When Ga$_{4}$PtY (space group Cmcm) is calculated with DFT (PBEsol), the volume is 17.8 Å³ per atom.
We ran DFT (PBEsol) on Ti2NbCo (space group Cmmm) and found that its volume is 14.8 Å³ per atom.
We ran PET-OMat-S (machine-learned potential) on Ni$_{3}$C (nickel carbide) (space group P6$_{3}$22) and found that its volume is 9.8 Å³ per atom.
When rutile SnO2 (space group P42/mnm) is calculated with HSE06 hybrid DFT, the volume is 12.1 Å³ per atom. In experiments on SnO2 (P42/mnm), the volume is 11.92 Å³/atom (diffraction).
When Ba3SrLa2O6 (space group C2) is calculated with DFT (PBEsol), the volume is 18.4 Å³ per atom.
When Pb$_{2}$Se$_{3}$Sn$_{2}$Te (space group Pmm2) is calculated with r2SCAN meta-GGA, the volume is 30.0 Å³ per atom.
We ran DFT (PBEsol) on In$_{3}$LaY$_{2}$ (space group P4/mmm) and found that its volume is 26.6 Å³ per atom.
We ran DFT (PBEsol) on CuNi$_{5}$Sb$_{2}$ (space group I4/mmm) and found that its volume is 12.7 Å³ per atom.